{"compound": "TaTiSi2", "space_group": "Cmmm, no. 65", "method": "LDA (VWN)", "D(E) averaged from about 0.2 eV below to about 0.2 eV above EF [states/eV per atom]": 0.565}
{"compound": "ordered ScAl0.5Ga0.5O3", "space_group": "Cm, no. 8", "method": "PBEsol", "shortest Sc–neighbor distance in the first coordination shell [Å]": 1.955, "maximum first-shell bond length around scandium [Å]": 2.232}
{"compound": "W3MoS8", "space_group": "Pm", "method": "LDA", "D(E) averaged from about 0.4 eV below to about 0.4 eV above EF [states/eV per atom]": 0.305}
{"compound": "HfNiSi2", "space_group": "Pmn21, no. 31", "system": "+2.25% (001) biaxial strain, out-of-plane dimension fixed", "method": "LDA", "D(E) averaged from about 0.2 eV below to about 0.2 eV above EF [states/eV per atom]": 0.305}
{"compound": "InSbPAs", "space_group": "Pmm2, no. 25", "system": "+1.5% (010) biaxial strain, out-of-plane dimension fixed", "method": "PBE", "E(ε) − E(0) [meV atom⁻¹]": 2.536, "⟨σ∥⟩ (tension positive) [GPa]": 0.925}
{"compound": "TiSiC2", "space_group": "Pm", "method": "r²SCAN", "theoretical energy band gap [eV]": 1.4}
{"compound": "La2TiFeO6", "space_group": "Amm2, no. 38", "method": "r²SCAN", "electron effective mass m* [m₀]": 0.85}
{"compound": "CaFBr", "space_group": "P4/nmm, no. 129", "system": "at the lattice parameters of CaFCl", "method": "HSE06", "theoretical minimum direct band gap [eV]": 6.042}
{"compound": "Cd2PI", "space_group": "R3m, no. 160", "system": "-1% biaxial strain parallel to (0001)", "method": "PBE+D3(BJ)", "lowest q = 0 optical phonon frequency ν_opt (minus sign if imaginary) [1/cm]": 32.62}
{"compound": "In2NSb", "space_group": "R3m, no. 160", "system": "-1.5% axial strain in the [11-20] direction", "method": "PBE", "remark": "doubtful", "average electron speed at the Fermi level [10⁵ m/s]": 5.103}
{"compound": "ordered Si0.5Sn0.5", "space_group": "P63mc, no. 186", "method": "PBEsol", "remark": "without LO-TO splitting", "highest phonon wavenumber at q = 0 (without LO–TO splitting) [1/cm]": 343}
{"compound": "RuCoSn8", "space_group": "I-4c2, no. 120", "method": "PBEsol", "density [g/cm³]": 8.243, "average nearest-neighbor distance [Å]": 2.688, "unit-cell edge length a [Å]": 6.173, "lattice constant c [Å]": 23.46, "mean distance between the cobalt site and the 8 closest atoms [Å]": 2.663}
{"compound": "ordered GaP0.5As0.5", "space_group": "Cm, no. 8", "system": "-3% biaxial strain parallel to (100)", "method": "GLLB-SC", "electron effective mass m* [m₀]": 0.35}
{"compound": "RuIrSi4", "space_group": "P4/mmm, no. 123", "method": "PET-OMat-S (machine-learned potential)", "Hill-averaged shear modulus GH [GPa]": 46.23, "Hill-averaged Young's modulus [GPa]": 127.3, "c11 [GPa]": 246.7, "c12 [GPa]": 120.7, "c13 [GPa]": 149.2, "c33 [GPa]": 225.3}
{"compound": "Ba3Sc2O6", "space_group": "I4/mmm, no. 139", "method": "PBEsol", "electron effective mass m* [m₀]": 1.06}
{"compound": "ZnSiN2", "space_group": "P3m1", "method": "PBE", "remark": "without LO-TO splitting", "highest phonon wavenumber at q = 0 (without LO–TO splitting) [1/cm]": 986}
{"compound": "ordered CaZr0.5Ti0.5O3", "space_group": "P4mm, no. 99", "method": "MS2", "remark": "doubtful", "harmonic average of the effective mass of holes over crystal directions [m₀]": 1.512}
{"compound": "CuVAsO6", "space_group": "Cc, no. 9", "method": "r2SCAN+rVV10", "remark": "doubtful: it includes the strain energy of another functional's geometry", "ΔHf [eV/atom]": -1.6}
{"compound": "HfMoN2", "space_group": "Imm2", "system": "-1% uniaxial strain along [100]", "method": "PBE", "maximum first-shell bond length around nitrogen [Å]": 2.285, "avg. transverse strain εT [%]": 0.229}
{"compound": "MgGe2WO5", "space_group": "P3m1, no. 156", "system": "pressurized to 0.5 GPa", "method": "r2SCAN+rVV10", "remark": "doubtful", "D(E) averaged from about 0.2 eV below to about 0.2 eV above EF [states/eV per atom]": 0.228}
{"compound": "KSr3V4O12", "space_group": "P2, no. 3", "method": "PBE+U", "V/N [Å³/atom]": 12}
{"compound": "thortveitite-type Mg2As2O7", "space_group": "C2/m", "method": "PBE", "unit-cell edge length a [Å]": 6.614, "b lattice parameter [Å]": 8.675, "lattice constant c [Å]": 4.842, "density [g/cm³]": 3.813, "average nearest-neighbor distance [Å]": 1.777, "lattice angle β of the conventional cell [°]": 103.3, "observed": "a = 6.567, b = 8.524, c = 4.739 Å (X-ray diffraction, on the paper's own axes), density 3.982 g/cm³ (thortveitite type, directly measured density)"}
{"compound": "TlBiBr4", "space_group": "Cmmm", "method": "revPBE", "theoretical minimum direct band gap [eV]": 1.239}
{"compound": "FePdNi2", "space_group": "R3m, no. 160", "system": "uniaxial [0001] strain of -3%, laterally clamped", "method": "EAM (force field)", "E(ε) − E(0) [meV atom⁻¹]": 9.631, "longitudinal stress in uniaxial tension (+) or compression (−) [GPa]": -8.737}